DFT results

| Crystal | Space group | System | Functional | Remark | Result | experiment |
|---|---|---|---|---|---|---|
| Sn3Si5 | Pm | - | r2SCAN | doubtful: it includes the strain energy of another functional's geometry | E_form 0.14 eV atom⁻¹ | - |
| PdFeMn | P3m1 | - | SevenNet-0 (machine-learned potential) | - | lowest optical phonon frequency at Γ (imaginary shown as negative) 84.94 cm-1 | - |
| NiRu4Mo3B2 | P4/mbm | - | PBE | - | volume per atom 12.5 Å3/atom | - |
| stishovite (SiO2) | P42/mnm | - | PET-OMAD-S (machine-learned potential) | - | volume per atom 7.9 Å3/atom | volume = 7.75 Å³/atom (diffraction) |
| Mn2Co5Ni | P4/mmm | - | LAK | doubtful: it includes the strain energy of another functional's geometry | E_form 0.29 eV atom⁻¹ | - |
| Bi2Cs | Fd-3m | - | r2SCAN+D3(BJ) | - | bulk modulus B0 33 GPa | - |
| AlGaP2 | P-4m2 | - | SevenNet-l3i5 (machine-learned potential) | - | volume per atom 20.8 Å3/atom | - |
| Cd2SeTe | P3m1 | - | PBEsol | - | lattice parameter a 4.447 Å; unit-cell parameter c 7.280 Å; crystal density 5.745 g/cm3; average nearest-neighbour interatomic distance 2.683 Å; min. NN distance for Cd 2.637 Å | - |
| MoTaS4 | P-6m2 | under biaxial strain of -2% in the (0001) plane | LDA | - | density of states within about 0.2 eV of the Fermi energy 0.393 states/eV per atom | - |
| Cd3SeTe2 | I-4m2 | - | r2SCAN | - | calculated minimum direct energy gap 1.056 eV | - |
| Ge3Si3N8 | C2 | under biaxial strain of +0.75% in the (010) plane | PBE | - | volume per atom 10.8 Å3/atom | - |
| ZrSiO4 | P21/c | - | SevenNet-l3i5 (machine-learned potential) | - | E_form -2.82 eV atom⁻¹ | ZrSiO4 (I41/amd): formation enthalpy = -2024 kJ/mol (298 K, NIST-JANAF thermochemical tables) |